Calculated properties

[HSE] CsLuO2 (cesium lutetium oxide) (space group P63/mmc, no. 194): calculated minimum direct energy gap = 4.44 eV, theoretical density = 7.97 g/cm³, formation energy ΔE_cp relative to the most competing phases = 12 meV per atom; vs experiment: CsLuO2 (phase not stated): density = 7.8 g/cm³
[HSE] Pb2BF7 (space group P31m, no. 157): calculated minimum direct energy gap = 5.45 eV
[HSE] PaNSe (space group P4/nmm, no. 129): calculated minimum direct energy gap = 0.32 eV
[HSE] SnYSbO6 (space group P321, no. 150): calculated minimum direct energy gap = 4.67 eV, calculated SOC-corrected band gap = 4.59 eV, theoretical density = 6.16 g/cm³, formation energy ΔE_cp relative to the most competing phases = -5 meV per atom
[HSE] NaBeF3 (sodium beryllium fluoride) (space group P21/c, no. 14): calculated minimum direct energy gap = 9.62 eV
[HSE] NaAsS2 (space group P21/c, no. 14): calculated minimum direct energy gap = 2.22 eV; vs experiment: band gap = 2.23 eV
[HSE] Cs2Rb3AgSb2 (cesium rubidium silver antimonide) (space group R-3m, no. 166): calculated minimum direct energy gap = 1.60 eV, calculated SOC-corrected band gap = 1.42 eV
[HSE] Sr3GaN3 (space group P63/m): calculated minimum direct energy gap = 1.55 eV, theoretical density = 4.65 g/cm³, formation energy ΔE_cp relative to the most competing phases = -21 meV per atom; vs experiment: density = 4.616 g/cm³ (hexagonal, 235 K, calculated from X-ray cell)
[r²SCAN+rVV10] SiCH2Br2 (space group Ima2): calculated minimum direct energy gap = 4.85 eV
[HSE] GeS (space group Imm2, no. 44): calculated minimum direct energy gap = 1.77 eV; vs experiment: GeS (Pnma): smallest direct gap = 1.7 eV (single crystal, 20 K, photoreflectance)
[r²SCAN+rVV10] Tl3BaInI6 (thallium barium indium iodide) (space group Cmc21, no. 36): calculated minimum direct energy gap = 2.44 eV
[HSE] TlInS2 (space group R-3m): calculated minimum direct energy gap = 1.86 eV; vs experiment: TlInS2 (monoclinic layered, C2/c): smallest direct gap = 2.28 eV (300 K, optical measurements)
[HSE] Hg3BO3Cl (space group R3m, no. 160): calculated minimum direct energy gap = 3.24 eV
[HSE] layered alpha-AlLiO2: calculated minimum direct energy gap = 8.64 eV
[HSE] Hg3CuTe2I3 (space group P1, no. 1): calculated minimum direct energy gap = 1.59 eV
[HSE] rhombohedral graphitic C3N4 (space group R3m): calculated minimum direct energy gap = 2.80 eV
[HSE] ZnLiPS4 (space group I-4, no. 82): calculated minimum direct energy gap = 4.26 eV
[HSE] KY(CO3)F2 (space group R3m): calculated minimum direct energy gap = 7.54 eV
[HSE] ScAcO3 (scandium actinium oxide) (space group R-3c, no. 167): calculated minimum direct energy gap = 5.74 eV
[HSE] RbIBrCl (space group Pnma, no. 62): calculated minimum direct energy gap = 3.20 eV, calculated SOC-corrected band gap = 3.03 eV
[HSE] Ba2LuBiO6 (space group Fm-3m): calculated minimum direct energy gap = 3.45 eV
[HSE] VLi2O2N (space group C2/c, no. 15): calculated minimum direct energy gap = 2.77 eV
[HSE] CaS2C2N2 (space group C2/c, no. 15): calculated minimum direct energy gap = 4.81 eV, theoretical density = 2.09 g/cm³, formation energy ΔE_cp relative to the most competing phases = 257 meV per atom
[HSE] chalcopyrite AlLiTe2: calculated minimum direct energy gap = 3.13 eV